CoCuSn8 in C222; PBEsol; crystal density 7.955 g/cm^3; avg. NN distance rNN 2.674 Å; a 6.298 Å; lattice constant b 11.40 Å; cell length c 6.232 Å; average distance from the Cu site to its 8 nearest neighbors 2.762 Å
HfS2Te2W in P3m1; rVV10; crystal density 7.809 g/cm^3; avg. NN distance rNN 2.628 Å; a 3.536 Å; cell length c 13.38 Å; average distance from the Hf site to its 6 nearest neighbors 2.732 Å
VSeTe in P-3m1, P-3m1 order with 25% unlike pairs; PBE+D3(BJ); crystal density 6.580 g/cm^3; avg. NN distance rNN 2.547 Å; a 3.414 Å; cell length c 25.75 Å
As2Hf3S3 in P-62m; PBEsol; crystal density 8.220 g/cm^3; avg. NN distance rNN 2.556 Å; a 7.095 Å; cell length c 3.622 Å; average distance from the As site to its 6 nearest neighbors 2.831 Å
Al3AsPSb in Imm2; PBE; crystal density 3.467 g/cm^3; avg. NN distance rNN 2.489 Å; a 4.117 Å; lattice constant b 4.119 Å; cell length c 17.43 Å; average distance from the Al site to its 4 nearest neighbors 2.523 Å
BrSbW in P-6m2; PBE+D3(BJ); crystal density 9.980 g/cm^3; avg. NN distance rNN 2.740 Å; a 3.193 Å; cell length c 14.53 Å; average distance from the Sb site to its 3 nearest neighbors 2.810 Å
ordered Zr0.8Hf0.2O2 in R-3m; PBEsol; crystal density 7.212 g/cm^3; avg. NN distance rNN 2.188 Å; a 3.578 Å; cell length c 43.82 Å; average distance from the Hf site to its 8 nearest neighbors 2.185 Å
SSe2Sn4Te in C2/m; PBEsol; crystal density 6.186 g/cm^3; avg. NN distance rNN 2.944 Å; a 14.09 Å; lattice constant b 4.225 Å; cell length c 7.243 Å; β angle of the conventional unit cell 99.39 deg
LaScB4C4 in P4/m; PBEsol; crystal density 4.452 g/cm^3; avg. NN distance rNN 1.754 Å; a 5.342 Å; cell length c 3.595 Å; average distance from the Sc site to its 16 nearest neighbors 2.698 Å
B4CoFeNi2 in Cm; PBE; crystal density 7.167 g/cm^3; avg. NN distance rNN 1.950 Å; a 5.827 Å; lattice constant b 5.984 Å; cell length c 7.879 Å; β angle of the conventional unit cell 111.7 deg
CLi6S in P-6m2; PBEsol; crystal density 1.454 g/cm^3; shortest C–X distance (X in the first shell) 2.075 Å
gallium arsenide in P6_3/mmc; PBE; crystal density 6.048 g/cm^3; avg. NN distance rNN 2.709 Å; a 3.764 Å; cell length c 6.471 Å; shortest interatomic distance involving Ga 2.709 Å; vs measured: GaAs (F-43m): density = 5.32 g/cm³ (semi-insulating)
C3NbTaTi in P-3m1, P-3m1-ordered, unlike-pair fraction 0%; PBEsol; crystal density 9.294 g/cm^3; avg. NN distance rNN 2.194 Å; a 3.114 Å; cell length c 15.22 Å
PtCu in Cmmm, at 12 GPa; r2SCAN; crystal density 16.30 g/cm^3; avg. NN distance rNN 2.543 Å; shortest interatomic distance involving Pt 2.543 Å; vs measured: PtCu (hongshiite, R-3m) at ambient pressure: density = 15.63 g/cm³
perovskite rubidium manganese fluoride, biaxially strained by +2% in the (001) plane; PBEsol; crystal density 4.300 g/cm^3; avg. NN distance rNN 2.283 Å; shortest Rb–X distance (X in the first shell) 2.982 Å; maximum first-shell Rb–neighbour separation r_max 3.033 Å; lattice strain perpendicular to the (001) planes -1.510 %; vs measured: unstrained RbMnF3 (perovskite, Pm-3m): density = 4.32 g/cm³
willemite-II Si3N4 in I-43d; PBEsol; crystal density 3.462 g/cm^3; avg. NN distance rNN 1.748 Å; a 6.457 Å; shortest interatomic distance involving Si 1.748 Å; vs measured: Si3N4 (amorphous): density = 3.1 g/cm³
NaCl-type sodium hydride, biaxially strained by +1% in the (001) plane; PBEsol; crystal density 1.425 g/cm^3; avg. NN distance rNN 2.385 Å; shortest H–X distance (X in the first shell) 2.385 Å; maximum first-shell H–neighbour separation r_max 2.421 Å; lattice strain perpendicular to the (001) planes -0.520 %; vs measured: unstrained NaH (rock salt, Fm-3m): density = 1.38 g/cm³ (direct determination)
LiRuSn4 in I4/mcm; PBE; crystal density 7.605 g/cm^3; avg. NN distance rNN 2.824 Å; a 6.714 Å; cell length c 11.29 Å; average distance from the Li site to its 10 nearest neighbors 2.936 Å; vs measured: a = 6.626, c = 11.17 Å (diffraction)
ordered Hf0.25Zr0.75O2 in C222; r2SCAN; crystal density 5.637 g/cm^3; avg. NN distance rNN 2.065 Å; a 5.665 Å; lattice constant b 10.65 Å; cell length c 5.665 Å; average distance from the Zr site to its 6 nearest neighbors 2.100 Å
HfNbO6Sr2 in P4/mmm; PBEsol; crystal density 6.738 g/cm^3; avg. NN distance rNN 2.185 Å; a 5.740 Å; cell length c 4.058 Å; average distance from the Nb site to its 6 nearest neighbors 2.013 Å
O2PbSeTi in P4/mmm; PBE; crystal density 7.208 g/cm^3; avg. NN distance rNN 2.295 Å; a 4.015 Å; cell length c 5.231 Å; average distance from the Se site to its 6 nearest neighbors 2.765 Å
PbSTeZn in R3m; r2SCAN; crystal density 5.821 g/cm^3; avg. NN distance rNN 2.649 Å; a 4.016 Å; cell length c 26.48 Å; average distance from the Pb site to its 4 nearest neighbors 3.128 Å
F2GeI2Pb in R-3m; rev-vdW-DF2; crystal density 6.149 g/cm^3; avg. NN distance rNN 2.800 Å; a 4.016 Å; cell length c 33.15 Å; average distance from the F site to its 3 nearest neighbors 2.420 Å
silver tantalate in R-3c; PBEsol; crystal density 9.346 g/cm^3; avg. NN distance rNN 2.066 Å; a 5.477 Å; cell length c 13.82 Å; average distance from the Ag site to its 6 nearest neighbors 2.590 Å; vs measured: AgTaO3 (perovskite type): density = 9.244 g/cm³ (X-ray cell volume)
cubic palladium diselenide, biaxially strained by +0.75% in the (110) plane; r2SCAN; crystal density 7.196 g/cm^3; avg. NN distance rNN 2.465 Å; shortest Pd–X distance (X in the first shell) 2.606 Å; maximum first-shell Pd–neighbour separation r_max 2.638 Å; lattice strain perpendicular to the (110) planes -0.933 %; vs measured: unstrained PdSe2 (distorted pyrite-type orthorhombic, Pbca): density = 6.77 g/cm³
ordered Hg0.5Mg0.5Se in P3m1; PBEsol; crystal density 5.757 g/cm^3; avg. NN distance rNN 2.602 Å; a 4.292 Å; cell length c 6.923 Å; average distance from the Mg site to its 4 nearest neighbors 2.585 Å
Bi2O6Zn in P4_2/mnm; r2SCAN; crystal density 8.304 g/cm^3; avg. NN distance rNN 2.092 Å; a 4.860 Å; cell length c 9.811 Å; average distance from the Zn site to its 6 nearest neighbors 2.088 Å; vs measured: a = 4.839, c = 9.742 Å (powder)
ordered Cd0.5Hg0.5Te in P3m1, P3m1-ordered, unlike-pair fraction 12%; PBE; crystal density 6.439 g/cm^3; avg. NN distance rNN 2.875 Å; a 4.690 Å; cell length c 30.77 Å
Mg3HgF8 in Pmmm; PBEsol; crystal density 4.691 g/cm^3; avg. NN distance rNN 2.017 Å; a 3.154 Å; lattice constant b 6.863 Å; cell length c 6.958 Å; average distance from the Hg site to its 6 nearest neighbors 2.239 Å
NbO8Sc2Ta in P2; r2SCAN; crystal density 5.812 g/cm^3; avg. NN distance rNN 1.951 Å; a 4.821 Å; lattice constant b 5.699 Å; cell length c 5.114 Å; β angle of the conventional unit cell 91.28 deg
copper(II) gallate in Fd-3m; PBE (remark: not the ground state); crystal density 5.888 g/cm^3; avg. NN distance rNN 2.004 Å; a 8.445 Å; average distance from the Cu site to its 4 nearest neighbors 1.998 Å; vs measured: density = 6.17 g/cm³ (spinel, X-ray density), a = 8.304 Å (spinel)
Hf2MoSi6 in I4/mmm; r2SCAN; crystal density 7.642 g/cm^3; avg. NN distance rNN 2.635 Å; a 3.230 Å; cell length c 25.89 Å; average distance from the Hf site to its 10 nearest neighbors 2.831 Å